PBE+rVV10L run on tetragonal Ca2TiRuO6 (I4/m), on the lattice of Sr2TiRuO6 finished: density of states within about 0.2 eV of the Fermi energy = 0.260 states/eV per atom, spin polarization around the Fermi energy = -95.13 %, maximum local spin moment = 1.401 μ_B
rSCAN run on Hg4SSeTe2 (P2/m) finished: calculated bandgap = 0.0 eV
r²SCAN run on monoclinic Na6Mn2O7 (Pc) finished: net magnetization = 0.4 μB per atom
GGA-PBE run on tetragonal Ir2ZnB2 (I4/mmm), -3.6% biaxial strain in the (001) plane finished: mean atomic volume = 11 A^3/atom [experiment: unstrained Ir2ZnB2 (I4/mmm): volume = 11.08 Å³/atom (diffraction)]
PET-OMAD-S+D3(BJ) (machine-learned potential) run on trigonal Bi3Te2Se (P3m1) finished: mean atomic volume = 30 A^3/atom
WC run on cubic In4PN3 (P-43m) finished: mean atomic volume = 18 A^3/atom
GGA-PBEsol run on tetragonal PbYGaO4 (I4mm) (remark: doubtful: it relaxed to a cell whose proportions differ from the given one's by over 8%) finished: calculated minimum direct energy gap = 2.037 eV
revPBE run on hcp nickel, -1.5% biaxial strain in the (0001) plane finished: net magnetization = 0.7 μB per atom [experiment: unstrained Ni (Fm-3m): saturation moment per atom = 0.605 μB (0 K, absolute saturation)]
GGA-PBE run on orthorhombic WGeO4 (Cmmm) finished: density of states within about 0.2 eV of the Fermi energy = 0.280 states/eV per atom
GGA-PBE run on orthorhombic Hf2TiNbN4 (Pmn21), +2% biaxial strain in the (001) plane finished: density of states within about 0.4 eV of the Fermi energy = 0.384 states/eV per atom, elastic strain energy = 15.32 meV atom⁻¹, average in-plane stress (tensile positive) = 11.04 GPa
GGA-PBEsol run on B2 MgLu (Pm-3m) finished: mean atomic volume = 25 A^3/atom [experiment: volume = 25.33 Å³/atom (diffraction)]
PBEsol+U run on rhombohedral MgNiTi2O6 (R3), -1% biaxial strain in the (0001) plane finished: net magnetization = 0.2 μB per atom
PBE+D3 run on ceria (CeO2) (Fm-3m), +1% biaxial strain in the (001) plane, other dimensions held finished: elastic strain energy = 3.322 meV atom⁻¹, average in-plane stress (tensile positive) = 4.200 GPa
RPBE run on tetragonal lithium indium oxide, -1.2% biaxial strain in the (001) plane finished: electron band mass = 0.26 m0
CHGNet 0.3.0 (machine-learned potential) run on orthorhombic K2BaSi4 (Ima2), +2.4% uniaxial strain along [010] finished: mean atomic volume = 30 A^3/atom
GGA-PBEsol run on tetragonal MnFe (P4/mmm), +2.4% uniaxial strain along [001] (remark: doubtful) finished: mean atomic volume = 10 A^3/atom
GGA-PBE run on rhombohedral V2Ag4GaSi (R-3m) finished: net magnetization = 0.6 μB per atom
GGA-PBEsol run on tetragonal Pb3S2Se (I4/mmm) (remark: without LO-TO splitting) finished: highest Γ-point phonon frequency = 185 cm^-1
PBE+D3(BJ) run on orthorhombic AgSbPCl (Amm2), at 1.5 GPa finished: mean atomic volume = 21 A^3/atom
r²SCAN run on tetragonal BaSnO2S (P4/mmm), at 8 GPa (remark: doubtful) finished: density of states within about 0.2 eV of the Fermi energy = 0.028 states/eV per atom
GGA-PBE run on Cd2SnGeO6 (R3), at 12 GPa finished: cell parameter a = 5.387 Å, c = 13.13 Å, density ρ = 7.731 g/cm3, mean nearest-neighbour (NN) spacing = 1.969 Å, min. Sn–1NN distance = 2.048 Å, maximum first-shell bond length around tin = 2.049 Å
LDA run on monoclinic TaMoS4 (Cm), -1.5% biaxial strain in the (100) plane finished: mean atomic volume = 17 A^3/atom
GFN1-xTB (tight binding) run on CoNi3Si8 (Pmmm), +2% biaxial strain in the (001) plane (remark: without LO-TO splitting) finished: highest Γ-point phonon frequency = 326 cm^-1
GGA-PBE run on tetragonal Ta2CN (P4/nmm) finished: mean atomic volume = 11 A^3/atom